Computed values

crystal; symmetry; system; theory; remark; result; lab value
AlAg2MgBa; I-4m2; -0.5% uniaxial strain along [110]; vdW-DF-cx; -; density of states N(E) averaged over approximately E_F ± 0.2 eV 0.549 states/eV per atom; -
MnRb2Br4; I4/mmm; on the lattice of Rb2MnCl4; DFT-LDA; -; "density of states N(E) averaged over approximately E_F ± 0.2 eV 0.131 states/eV per atom; DOS spin polarization near E_F -42.87 %; largest local magnetic moment (spin contribution) 3.962 μ_B"; -
ZnCu2O3; P-3m1; -; SCAN; -; density of states N(E) averaged over approximately E_F ± 0.2 eV 0.705 states/eV per atom; -
Zn2Ag5; I4/mmm; -; HSE06 hybrid DFT; -; density of states N(E) averaged over approximately E_F ± 0.2 eV 0.223 states/eV per atom; -
MoTi3C3N; R3m; -; DFT (PBEsol); -; "density of states N(E) averaged over approximately E_F ± 0.2 eV 0.371 states/eV per atom; polycrystalline shear modulus in the Voigt-Reuss-Hill approximation 206.8 GPa; Young's modulus E in the Hill approximation 504.1 GPa; elastic stiffness constant C11 569.5 GPa; elastic stiffness constant C12 148.4 GPa; elastic stiffness constant C13 179.5 GPa"; -
Ag2Pd5Te; I4mm; +2.4% uniaxial strain along [001]; DFT-LDA; -; density of states N(E) averaged over approximately E_F ± 0.2 eV 0.518 states/eV per atom; -
Al4Ir3Pt; Im-3m; -; OFR2; -; density of states N(E) averaged over approximately E_F ± 0.2 eV 0.533 states/eV per atom; -
NiCuRh8; P4/mmm; -; r2SCAN meta-GGA; -; density of states N(E) averaged over approximately E_F ± 0.2 eV 1.321 states/eV per atom; -
In2Mg3Ge3; Immm; on the lattice of Mg3In2Sn3; WC; doubtful: a control may not isolate what it is meant to, or may not be quite as described; density of states N(E) averaged over approximately E_F ± 0.2 eV 0.499 states/eV per atom; -
Al3Cd4AgBa2; P-4m2; on the lattice of Ba2AgIn4Al3; HSEsol; doubtful; density of states N(E) averaged over approximately E_F ± 0.2 eV 0.514 states/eV per atom; -
AgCaAs; P-6m2; -; DFT (PBEsol); -; "density of states N(E) averaged over approximately E_F ± 0.2 eV 0.263 states/eV per atom; mean carrier speed at the Fermi energy 4.148 10⁵ m/s; polycrystalline shear modulus in the Voigt-Reuss-Hill approximation 26.07 GPa; Young's modulus E in the Hill approximation 68.38 GPa; elastic stiffness constant C11 134.5 GPa; elastic stiffness constant C12 78.12 GPa"; -
Ir8Mn; I4/mmm; -; PBEsol+SOC; -; "density of states N(E) averaged over approximately E_F ± 0.2 eV 0.926 states/eV per atom; largest local magnetic moment (spin contribution) 2.413 μ_B; maximum on-site orbital magnetic moment (absolute value) 0.111 μ_B"; -
ZnRhSi2; P4/nmm; +4.5% uniaxial strain along [010]; r2SCAN meta-GGA; -; "density of states N(E) averaged over approximately E_F ± 0.2 eV 0.281 states/eV per atom; uniaxial normal stress (compression negative) 4.537 GPa"; -
Ni3Al; Cmmm; -; WC; -; density of states N(E) averaged over approximately E_F ± 0.2 eV 0.895 states/eV per atom; -
Cu3AsTe4; Pm; -; HSE06 hybrid DFT; -; density of states N(E) averaged over approximately E_F ± 0.2 eV 0.375 states/eV per atom; -
Al5N2P2Sb; I-4m2; -; revTPSS; doubtful; density of states N(E) averaged over approximately E_F ± 0.2 eV 0.154 states/eV per atom; -
AgPt4Mg; F-43m; -; r2SCAN meta-GGA; doubtful; density of states N(E) averaged over approximately E_F ± 0.2 eV 0.457 states/eV per atom; -
ordered Mg0.25Zn0.75Ni; P4/mmm; on the lattice of MgPd4Zn3; DFT (PBEsol); -; "density of states N(E) averaged over approximately E_F ± 0.2 eV 0.380 states/eV per atom; polycrystalline shear modulus in the Voigt-Reuss-Hill approximation 36.06 GPa; Young's modulus E in the Hill approximation 89.59 GPa; elastic stiffness constant C11 103.6 GPa; elastic stiffness constant C12 20.02 GPa; elastic stiffness constant C13 49.35 GPa"; -
TaRhCo4; F-43m; -; r2SCAN meta-GGA; -; "density of states N(E) averaged over approximately E_F ± 0.2 eV 1.034 states/eV per atom; DOS spin polarization near E_F -56.01 %; largest local magnetic moment (spin contribution) 1.880 μ_B"; -
CuCoIr4Ru2; C222; -; DFT-LDA; -; "density of states N(E) averaged over approximately E_F ± 0.2 eV 1.235 states/eV per atom; largest local magnetic moment (spin contribution) 0.000 μ_B"; -
Mo7Ti; P4/mmm; -; r2SCAN meta-GGA; -; density of states N(E) averaged over approximately E_F ± 0.2 eV 0.495 states/eV per atom; -
HfSiC2; Pmm2; -; rev-vdW-DF2; -; density of states N(E) averaged over approximately E_F ± 0.2 eV 0.380 states/eV per atom; -
InPd2Mn; I4/mmm; -; DFT-LDA; -; "density of states N(E) averaged over approximately E_F ± 0.2 eV 0.404 states/eV per atom; mean carrier speed at the Fermi energy 4.638 10⁵ m/s; DOS spin polarization near E_F -24.30 %; largest local magnetic moment (spin contribution) 3.515 μ_B; magnetocrystalline anisotropy energy (positive for an easy axis) -0.215 meV/atom; volumetric magnetocrystalline anisotropy K_mc (positive for easy axis, negative for easy plane) -2.300 MJ/m³"; InPd2Mn (Fm-3m): ordered moment = 4.3 μB (powder, for Mn, neutron diffraction)
Ga4Ca5Ge; P4/mmm; -; r2SCAN+rVV10; -; density of states N(E) averaged over approximately E_F ± 0.2 eV 0.422 states/eV per atom; -
Fe4CoAl5; P4/mmm; -; WC; doubtful; "density of states N(E) averaged over approximately E_F ± 0.2 eV 1.028 states/eV per atom; largest local magnetic moment (spin contribution) 0.618 μ_B"; -
Hf2MgN; C2/m; -; HSE06 hybrid DFT; -; "density of states N(E) averaged over approximately E_F ± 0.2 eV 0.384 states/eV per atom; mean carrier speed at the Fermi energy 5.259 10⁵ m/s"; -
Ni2Se3; R-3m; -; DFT-LDA; -; density of states N(E) averaged over approximately E_F ± 0.2 eV 0.627 states/eV per atom; -
A15 Fe; -; -; WC; -; "density of states N(E) averaged over approximately E_F ± 0.2 eV 1.088 states/eV per atom; DOS spin polarization near E_F -25.57 %; largest local magnetic moment (spin contribution) 2.441 μ_B"; Fe (γ (fcc)): ordered moment = 0.7 μB (for Fe, precipitates in fcc copper, 1.5-4.6 K, neutron diffraction)
GaAu4Ca2Ge3; P-4m2; -; PBEsol+SOC; doubtful: the average over energy may be far from the value at the Fermi level itself, and can even change the other way; density of states N(E) averaged over approximately E_F ± 0.2 eV 0.402 states/eV per atom; -
Ru3Mo2; P3m1; at 12 GPa; DFT-LDA; -; density of states N(E) averaged over approximately E_F ± 0.2 eV 0.884 states/eV per atom; -
Ga2ZnIr2Co2Cr; P4mm; -; BEEF-vdW; -; "density of states N(E) averaged over approximately E_F ± 0.2 eV 0.511 states/eV per atom; DOS spin polarization near E_F 43.63 %; largest local magnetic moment (spin contribution) 2.102 μ_B"; -
CoLaGe3; I4mm; -; r2SCAN meta-GGA; -; density of states N(E) averaged over approximately E_F ± 0.2 eV 0.354 states/eV per atom; -